Simulation summary

crystal, space group, system, method, remark, result, experiment
Al2W3TiC2, "P-3m1, No. 164", "17% unlike-species pairs, P-3m1 ordering", AM05, -, DOS within ~0.4 eV of EF 0.457 states/eV per atom, -
MgGaCH, P4/mmm, on the lattice of MgAlCH, rSCAN, -, DOS within ~0.2 eV of EF 0.106 states/eV per atom, -
2H-ZnS, -, from an initial WZ structure, r2SCAN meta-GGA, -, V/N 20 Å³ per atom, volume 19.81 Å³/atom (diffraction)
EuZnAlP2, P21/m, -, DFT (PBE), doubtful, DOS within ~0.4 eV of EF 0.498 states/eV per atom; spin polarisation of the electronic states near the Fermi level 46.85 %, -
InCr2LiF8, "I422, No. 97", (101)-layered antiferromagnetic order, revPBE, doubtful: it includes the strain energy of another functional's geometry, ΔE vs. ferromagnetic start 0.62 meV per Cr atom, -
BiZn, "Pbca, No. 61", "+4.5% biaxial strain in (001), no Poisson relaxation", DFT-LDA, -, DOS within ~0.4 eV of EF 0.163 states/eV per atom; elastic strain energy 34.59 meV per atom; ⟨σ∥⟩ (tension positive) 4.282 GPa, -
Ta2VTi2C5, "R-3m, No. 166", +1.5% (0001) biaxial strain, DFT (PBE), -, DOS within ~0.2 eV of EF 0.373 states/eV per atom; elastic strain energy 8.321 meV per atom; ⟨σ∥⟩ (tension positive) 8.429 GPa, -
In2BP2Sb, "I4mm, No. 107", -, DFT (PBE), -, V/N 26 Å³ per atom, -
MgGeN2, "P3m1, No. 156", -, PBE+D3(BJ), -, calculated band gap 0.2 eV, "MgGeN2 (Pna21): band gap 4.28 eV (film, optical transmittance)"
β-Sn3N4, "P63/m, No. 176", -, DFT-LDA, -, second-order elastic constant C33 293.9 GPa; second-order elastic constant C44 41.37 GPa, -
SiC2, "P-3m1, No. 164", -1% (0001) biaxial strain, optB86b-vdW, -, elastic strain energy 3.368 meV per atom; ⟨σ∥⟩ (tension positive) -5.877 GPa, -
Pb2W, "P6222, No. 180", -, DFT (PBE), -, ρ 14.53 g/cm^3; mean nearest-neighbour (NN) spacing 2.995 Å; unit cell dimension a 5.572 Å; unit cell dimension c 7.628 Å; mean Pb-site bond distance (CN = 10) 3.137 Å, -
PbSiGe2, P3m1, -1.6% biaxial strain in the (0001) plane, DFT (PBE), -, DOS within ~0.4 eV of EF 0.206 states/eV per atom; elastic strain energy 4.336 meV per atom; ⟨σ∥⟩ (tension positive) -1.591 GPa, -
Al2CoMn, "P4/mmm, No. 123", -1.2% (110) biaxial strain, DFT (PBEsol), -, DOS within ~0.2 eV of EF 0.628 states/eV per atom; average vF 3.202 10⁵ m/s; spin polarisation of the electronic states near the Fermi level -62.14 %; maximum atom-resolved spin moment 1.513 Bohr magnetons; elastic strain energy 2.985 meV per atom; ⟨σ∥⟩ (tension positive) -3.559 GPa, -
NbVN2, "P3m1, No. 156", -, DFT (PBEsol), -, V/N 12 Å³ per atom, -
AuScGe, "F-43m, No. 216", -, PET-MAD-S 1.6 (machine-learned potential), -, Voigt–Reuss–Hill shear modulus 38.24 GPa; Hill-averaged Young's modulus 101.8 GPa; second-order elastic constant C11 129.8 GPa; second-order elastic constant C12 85.40 GPa; second-order elastic constant C44 55.04 GPa; Poisson's ratio νH in the Hill approximation 0.331, -
BaSrTi2O6, P4/mmm, +1% uniaxial strain along [110], DFT (PBE), -, calculated band gap 1.8 eV, "Ba0.5Sr0.5TiO3 (alloy, Pm-3m): optical gap 3.96 eV (film)"
Mo2W2SSe7, "Cm, No. 8", -1.5% (100) biaxial strain, PBE+D3(BJ), -, V/N 19 Å³ per atom, -
BaCuCrF7, C2, -, PBE+U, -, unit cell dimension a 10.77 Å; b-axis length 9.987 Å; unit cell dimension c 5.817 Å; angle β between the conventional lattice vectors a and c 118.2 degrees, -
ordered Ga0.375Al0.625N, "P3m1, No. 156", "38% unlike-species pairs, P3m1 ordering", DFT (PBEsol), -, formation energy from the elements -1.2 eV/atom, -
ZrHfPb2O6, "I4mm, No. 107", -, MACE-MPA-0 (machine-learned potential), without LO-TO splitting, highest optical phonon frequency at Γ 767 1/cm, -
ZrBaO2I2, "P4mm, No. 99", constrained to the SrZrO2I2 lattice, PBE+D3(BJ), -, mean nearest-neighbour (NN) spacing 2.605 Å; mean Ba-site bond distance (CN = 4) 2.641 Å, -
Fe4SrSb12, "Im-3, No. 204", -, DFT (PBE), -, V/N 23 Å³ per atom, -
SnBaGe3O9, "P-6c2, No. 188", at a pressure of 4 GPa, DFT (PBEsol), -, V/N 15 Å³ per atom, SnBaGe3O9 (P-6c2) at ambient pressure: volume 15.04 Å³/atom (diffraction)